[r2SCAN] tetragonal ordered Sr0.5Ca0.5O [P4/mmm, #123], external pressure of 2 GPa: a-axis length = 3.520 angstrom, c = 4.974 angstrom, density = 4.303 g/cm³, nearest-neighbor distance averaged over all atoms = 2.487 angstrom, shortest O–neighbor distance in the first coordination shell = 2.487 angstrom, maximum distance from O to its first-shell neighbors = 2.489 angstrom
[HSE06] rhombohedral TlScF6 [R-3, #148] (remark: doubtful: two programs disagree under PBEsol): a-axis length = 5.780 angstrom
[r2SCAN] ZrIn3 [I4/mmm], +2.4% biaxial strain in the (001) plane: a-axis length = 4.357 angstrom, c = 9.738 angstrom, density = 7.826 g/cm³, nearest-neighbor distance averaged over all atoms = 3.081 angstrom, shortest In–neighbor distance in the first coordination shell = 3.081 angstrom, maximum distance from In to its first-shell neighbors = 3.267 angstrom; vs lab value: unstrained ZrIn3 (I4/mmm): a = 4.238, c = 9.786 Å
[r2SCAN] tetragonal Y4Au3Li [P4/mmm, #123], -2.4% biaxial strain parallel to (001): a-axis length = 3.542 angstrom, c = 14.77 angstrom, density = 8.546 g/cm³, nearest-neighbor distance averaged over all atoms = 3.062 angstrom, shortest Li–neighbor distance in the first coordination shell = 3.214 angstrom, maximum distance from Li to its first-shell neighbors = 3.675 angstrom
[r2SCAN] ZnNbF6 [P312]: a-axis length = 4.958 angstrom, c = 4.797 angstrom, density = 4.427 g/cm³, nearest-neighbor distance averaged over all atoms = 1.990 angstrom, shortest Nb–neighbor distance in the first coordination shell = 1.985 angstrom, maximum distance from Nb to its first-shell neighbors = 1.985 angstrom
[r2SCAN] monoclinic Ga2BNAs2 [Cm, #8]: a-axis length = 6.108 angstrom, unit-cell parameter b = 3.513 angstrom, c = 8.792 angstrom, density = 5.530 g/cm³, nearest-neighbor distance averaged over all atoms = 2.042 angstrom, mean separation ⟨d⟩ between boron and its 4 closest neighbors = 2.120 angstrom
[r2SCAN] InGaN2 [R-3m], -0.8% biaxial strain in the (10-10) plane: a-axis length = 3.154 angstrom, c = 15.35 angstrom, density = 8.069 g/cm³, nearest-neighbor distance averaged over all atoms = 2.174 angstrom, shortest In–neighbor distance in the first coordination shell = 2.290 angstrom, maximum distance from In to its first-shell neighbors = 2.290 angstrom
[r2SCAN] hexagonal TiSiC2 [P63mc, #186], external pressure of 10 GPa: a-axis length = 3.184 angstrom, c = 10.15 angstrom, density = 3.726 g/cm³, nearest-neighbor distance averaged over all atoms = 1.887 angstrom, shortest Si–neighbor distance in the first coordination shell = 1.846 angstrom, maximum distance from Si to its first-shell neighbors = 1.908 angstrom
[r2SCAN] Mn2FeNi [Pmm2], at 2 GPa: a-axis length = 2.446 angstrom, unit-cell parameter b = 3.884 angstrom, c = 4.274 angstrom, density = 9.177 g/cm³, nearest-neighbor distance averaged over all atoms = 2.395 angstrom, shortest Ni–neighbor distance in the first coordination shell = 2.400 angstrom
[r2SCAN] L12 TaIr3 [Pm-3m, #221], external pressure of 2 GPa: a-axis length = 3.891 angstrom, density = 21.36 g/cm³, nearest-neighbor distance averaged over all atoms = 2.751 angstrom, shortest Ir–neighbor distance in the first coordination shell = 2.751 angstrom, maximum distance from Ir to its first-shell neighbors = 2.751 angstrom, relative change in volume ΔV/V0 = -0.562 %; vs lab value: TaIr3 (Pm-3m) at ambient pressure: a = 3.886 Å (diffraction), density = 20.6 g/cm³ (approximate)
[r2SCAN] tetragonal Ba2SrCa7Mg2 [I4mm, #107]: a-axis length = 5.874 angstrom, c = 30.50 angstrom, density = 2.182 g/cm³, nearest-neighbor distance averaged over all atoms = 3.742 angstrom
[PBEsol] FeCo2Sb [I4/mmm], -1% biaxial strain in the (001) plane: a-axis length = 3.853 angstrom, c = 6.762 angstrom, density = 9.774 g/cm³, nearest-neighbor distance averaged over all atoms = 2.563 angstrom, shortest Fe–neighbor distance in the first coordination shell = 2.563 angstrom, maximum distance from Fe to its first-shell neighbors = 2.725 angstrom
[r2SCAN] rhombohedral Ca2Rh3Zn [R-3m, #166]: a-axis length = 5.434 angstrom, c = 12.41 angstrom, density = 7.133 g/cm³, nearest-neighbor distance averaged over all atoms = 2.738 angstrom, mean separation ⟨d⟩ between calcium and its 16 closest neighbors = 3.149 angstrom
[r2SCAN] monoclinic RuGe2 [C2/m, #12], external pressure of 20 GPa: a-axis length = 8.773 angstrom, unit-cell parameter b = 2.961 angstrom, c = 7.433 angstrom, density = 9.689 g/cm³, nearest-neighbor distance averaged over all atoms = 2.414 angstrom, shortest Ru–neighbor distance in the first coordination shell = 2.432 angstrom
[r2SCAN] CuSi2P3 [Imm2]: a-axis length = 3.676 angstrom, unit-cell parameter b = 11.02 angstrom, c = 5.273 angstrom, density = 3.306 g/cm³, nearest-neighbor distance averaged over all atoms = 2.234 angstrom
[r2SCAN] tetragonal SrNiC [P42/mmc, #131]: a-axis length = 3.629 angstrom, c = 8.119 angstrom, density = 4.917 g/cm³, nearest-neighbor distance averaged over all atoms = 2.117 angstrom, mean separation ⟨d⟩ between strontium and its 4 closest neighbors = 2.723 angstrom
[r2SCAN] rhombohedral ordered Ga0.5Al0.5P [R3m, #160], external pressure of 1.5 GPa: a-axis length = 3.842 angstrom, c = 18.82 angstrom, density = 3.286 g/cm³, nearest-neighbor distance averaged over all atoms = 2.352 angstrom, shortest Al–neighbor distance in the first coordination shell = 2.350 angstrom, maximum distance from Al to its first-shell neighbors = 2.354 angstrom
[r2SCAN] tetragonal Cu2ZnHfS4 [I-42m, #121], +0.8% biaxial strain parallel to (001): a-axis length = 5.494 angstrom, c = 10.50 angstrom, density = 5.231 g/cm³, nearest-neighbor distance averaged over all atoms = 2.329 angstrom, shortest S–neighbor distance in the first coordination shell = 2.312 angstrom, maximum distance from S to its first-shell neighbors = 2.412 angstrom
[r2SCAN] monoclinic In2AlP2As [Cm, #8]: a-axis length = 13.65 angstrom, unit-cell parameter b = 4.108 angstrom, c = 5.825 angstrom, density = 4.418 g/cm³, nearest-neighbor distance averaged over all atoms = 2.450 angstrom, β (conventional cell) = 115.1 deg
[r2SCAN] hexagonal PdCu6Ge [P-6m2, #187]: a-axis length = 5.203 angstrom, c = 4.216 angstrom, density = 9.412 g/cm³, nearest-neighbor distance averaged over all atoms = 2.566 angstrom
[HSE06] monoclinic Cd5ZnSeS3Te2 [Cm, #8], -1% biaxial strain parallel to (010): a-axis length = 15.71 angstrom, unit-cell parameter b = 4.348 angstrom, c = 10.14 angstrom, density = 5.257 g/cm³, nearest-neighbor distance averaged over all atoms = 2.539 angstrom, shortest Cd–neighbor distance in the first coordination shell = 2.531 angstrom
[r2SCAN] orthorhombic Ta3Ru4Cu [Pmmm, #47]: a-axis length = 3.230 angstrom, unit-cell parameter b = 4.309 angstrom, c = 8.632 angstrom, density = 13.97 g/cm³, nearest-neighbor distance averaged over all atoms = 2.624 angstrom
[HSE06] Cs2TaSI5 [I4mm]: a-axis length = 8.177 angstrom, c = 11.93 angstrom, density = 4.636 g/cm³, nearest-neighbor distance averaged over all atoms = 2.973 angstrom, mean separation ⟨d⟩ between cesium and its 12 closest neighbors = 4.139 angstrom
[r2SCAN] ZnO [F-43m]: a-axis length = 4.553 angstrom, density = 5.728 g/cm³, nearest-neighbor distance averaged over all atoms = 1.971 angstrom, mean separation ⟨d⟩ between zinc and its 4 closest neighbors = 1.971 angstrom; vs lab value: a = 4.47 Å (zinc-blende); ZnO (wurtzite, P63mc): density = 5.7 g/cm³ (300 K)